| Crystal | Space group | Case | Theory | Remark | Result | experimental value |
|---|---|---|---|---|---|---|
| Cr3Fe | Pm-3n | - | PET-OMat-S (machine-learned potential) | - | volume 11.3 Å³ per atom | - |
| rock-salt sodium chloride | - | +2.25% biaxial strain in the (110) plane | r2SCAN | - | mean electron mass 0.41 electron masses | - |
| BaTiS4 | C2/c | -2% biaxial strain in the (100) plane | GLLB-SC | - | theoretical band gap 2.47 eV | - |
| RbKCdO2 | I4mm | - | r2SCAN | - | onset of strong absorption (10 per μm) 3.197 eV; reflectance at 589 nm 11.22 %; refractive index at 589 nm 2.008; extinction coefficient at 589 nm 0.003; refractive index at 193 nm 1.294; extinction coefficient at 193 nm 0.541 | - |
| potassium hexafluoroplatinate(IV) (K2PtF6) | P-3m1 | - | PBEsol | - | lattice constant a 5.782 Å; lattice constant c 4.602 Å; density 4.827 g/cm³; mean distance to the nearest neighbour 2.146 Å | a = 5.76, c = 4.64 Å (diffraction) |
| Cu2CdIn2Se5 | Cm | +1.6% biaxial strain in the (001) plane | SevenNet-l3i5 (machine-learned potential) | - | volume 26.6 Å³ per atom | - |
| Li9NSe3 | Pm-3m | - | HSE06 | - | onset of strong absorption (10 per μm) 4.724 eV; reflectance at 589 nm 13.82 %; refractive index at 589 nm 2.183; extinction coefficient at 589 nm 0.000; refractive index at 193 nm 2.836; extinction coefficient at 193 nm 1.916 | - |
| Ni3PdPt4Pb4 | Cm | - | r2SCAN | - | mean distance from the Pb site to its 9 nearest neighbours 2.890 Å | - |
| Li2BaCrO4 | I-42m | on the lattice of Li2SrCrO4 | r2SCAN | - | bulk modulus 131 GPa | - |
| C46H44N6S2 | P-1 | - | SCC-DFTB+LJ (tight binding) | - | theoretical smallest direct gap 0.785 eV | - |
| CrInO4 | P-3m1 | on the lattice of MoInO4 | HSE06 | - | mean distance to the nearest neighbour 1.798 Å; mean distance from the Cr site to its 4 nearest neighbours 1.639 Å | - |
| C16H11IO | P1 | - | EV93 | doubtful | mean electron mass 5.73 electron masses | - |
| anatase-type tin dioxide | - | - | PBEsol | - | energy relative to the Pbcn structure 59.14 meV/atom | - |
| PdCo2AsTe | P21/m | - | r2SCAN | - | energy of formation -0.19 eV per atom | - |
| Co5CuAl4 | P4/mmm | at 2.5 GPa | rVV10 | - | density of states within about 0.2 eV of the Fermi level 0.681 states/eV per atom; spin polarisation near the Fermi level -33.83 %; largest spin moment on one atom 0.383 μB | - |
| wurtzite magnesium telluride | - | +3.6% shear strain between [1-100] and [11-20] | HSE06 | - | mean electron mass 0.18 electron masses | - |
| PdPtMnTe6 | P312 | - | PBEsol+SOC | - | net moment 0.30 μB per atom | - |
| Ni2InCuSn4 | P-3m1 | - | PBEsol | - | bulk modulus 89 GPa | - |
| Fe2PtPdNi4 | P4/mmm | - | HSE06 | - | density of states within about 0.2 eV of the Fermi level 0.259 states/eV per atom; spin polarisation near the Fermi level -49.51 %; largest spin moment on one atom 3.615 μB | - |
| HgBe2SeTe2 | C222 | - | r2SCAN+SOC | - | density of states within about 0.2 eV of the Fermi level 0.021 states/eV per atom | - |
| CsClF2 | R-3m | - | PBEsol | doubtful | hole mass (harmonic mean over directions) 3.966 m_e | - |
| MgZn2Te3 | Imm2 | - | PBEsol | - | energy relative to the Cc order 0.176 meV/atom | - |
| Au2InSn | Cm | - | PET-OMat-S (machine-learned potential) | - | shear modulus (Hill average) 6.29 GPa; Young's modulus (Hill average) 18.26 GPa; highest zone-centre vibration of the computed cell 131.8 cm⁻¹; energy relative to the R3m order 13.63 meV/atom; Poisson's ratio (Hill average) 0.452; longitudinal speed of sound in a polycrystal 2.573 km/s | - |
| delafossite YCuO2 | R-3m | +1% biaxial strain in the (0001) plane | PET-OMAD-S+D3(BJ) (machine-learned potential) | - | energy relative to the unstrained cell 1.869 meV/atom; mean in-plane stress, positive in tension 1.991 GPa | - |